Simulation summary

According to PW91, RuCoSi2 [P4/mmm] has a volume of 11.9 Å³ per atom. According to DFT-PBE, TaCrC2 [P-6m2] (at 10 GPa) has a volume of 11.3 Å³ per atom. At the DFT-PBE level, monoclinic Co6 Hf1 Si6 Zr2 [C2/m] (+3% biaxial strain in the (100) plane) shows a volume of 13.9 Å³ per atom. According to PET-MAD-S 1.6 (machine-learned potential), rhombohedral Hf1 O4 Sn1 [R-3m] (at 2.5 GPa) has a volume of 10.7 Å³ per atom. According to DFT-PBE, rhombohedral Hf1 N5 Zr4 [R-3m] (+1% biaxial strain in the (0001) plane) has a volume of 12.2 Å³ per atom. According to PET-MAD-S 1.6 (machine-learned potential), In3GaTe4 [I422] (+3% biaxial strain in the (001) plane) has a volume of 33.6 Å³ per atom. According to MACE-MPA-0 (machine-learned potential), trigonal Ag1 Al1 Cu1 [P3m1] has a volume of 15.2 Å³ per atom. At the PET-OMAD-S (machine-learned potential) level, orthorhombic Ge1 Si11 [Pmm2] shows a volume of 20.2 Å³ per atom. According to DFT-PBE, GaFeO3 [Pm-3m] has a volume of 10.4 Å³ per atom. At the DFT-r2SCAN level, monoclinic La1 O6 Sc2 Y1 [Cm] (+0.75% uniaxial strain along [100]) shows a volume of 13.4 Å³ per atom. At the PET-MAD-S 1.6 (machine-learned potential) level, tetragonal As2 Cu1 Ga1 Rb1 [P-4m2] (at 2 GPa) shows a volume of 25.1 Å³ per atom. At the SevenNet-0 (machine-learned potential) level, orthorhombic osmium diboride [Pmmn] (at 8 GPa) shows a volume of 9.1 Å³ per atom. When OsB2 (Pmmn) at ambient pressure is measured, the volume is 9.18 Å³/atom (diffraction). According to PET-OMAD-S (machine-learned potential), orthorhombic Ge1 O6 Si2 [C222] (-2.4% biaxial strain in the (001) plane) has a volume of 14.4 Å³ per atom. At the DFT-PBEsol level, monoclinic Co1 Cu1 Ni1 [C2] (-1.5% biaxial strain in the (010) plane) shows a volume of 10.5 Å³ per atom. According to Stillinger-Weber (force field), trigonal Hg1 S1 Te3 Zn3 [P3m1] has a volume of 27.1 Å³ per atom. At the CHGNet 0.3.0+D3(BJ) (machine-learned potential) level, Ga3P2As [P3m1] (+1.6% biaxial strain in the (0001) plane) shows a volume of 21.1 Å³ per atom. According to PET-OMat-S (machine-learned potential), half-Heusler HfNiSi (-1.5% biaxial strain in the (001) plane) has a volume of 15.7 Å³ per atom. At the Stillinger-Weber (force field) level, Cd3S2Se [P3m1] (at 3 GPa) shows a volume of 24.6 Å³ per atom. At the DFT-r2SCAN level, monoclinic Au1 Cu3 Sn4 [C2] (+0.5% biaxial strain in the (001) plane) shows a volume of 19.8 Å³ per atom. At the PET-OMat-S (machine-learned potential) level, monoclinic C1 O6 Si2 [C2] shows a volume of 10.7 Å³ per atom. According to PET-OMat-S (machine-learned potential), orthorhombic Ni3 Ru3 Ti1 W1 [Pmm2] (+3% biaxial strain in the (100) plane) has a volume of 13.4 Å³ per atom. According to PET-MAD-S 1.6 (machine-learned potential), AlN [P63/mmc] (-0.75% uniaxial strain along [11-20]) has a volume of 8.3 Å³ per atom. When unstrained AlN (P63mc) is measured, the volume is 10.43 Å³/atom (diffraction). At the PBE+D3(BJ) level, monoclinic Mo1 Re1 S2 Te2 [Pm] shows a volume of 20.8 Å³ per atom. At the DFT-PBE level, CdHgCa2S4 [P3m1] shows a volume of 28.9 Å³ per atom. At the DFT-PBE level, tetragonal gallium phosphate [I-4] shows a volume of 15.6 Å³ per atom. Measurements on GaPO4 (P3121) find a volume of 12.74 Å³/atom (293 K, diffraction). At the DFT-r2SCAN level, monoclinic Mo2 N5 Ti2 Zr1 [C2/m] (-3% biaxial strain in the (001) plane) shows a volume of 10.0 Å³ per atom. According to DFT (LDA), InGa5As3Sb3 [Cm] has a volume of 25.8 Å³ per atom. At the DFT-PBE level, monoclinic Al2 Be2 Ni1 Zn1 [Pm] shows a volume of 13.3 Å³ per atom. According to DFT-PBEsol, cristobalite-like germanium diselenide [I-42d] (-0.8% uniaxial strain along [100]) has a volume of 26.7 Å³ per atom. According to PET-OMat-S (machine-learned potential), BiFeTa2O8 [Cm] (-1% uniaxial strain along [010]) has a volume of 13.0 Å³ per atom. According to MACE-MPA-0 (machine-learned potential), rhombohedral zinc metastannate [R32] (+1% biaxial strain in the (0001) plane) has a volume of 12.0 Å³ per atom. At the DFT-PBE level, orthorhombic F1 H3 Hg1 Mg1 [Amm2] (at 2 GPa) shows a volume of 11.9 Å³ per atom.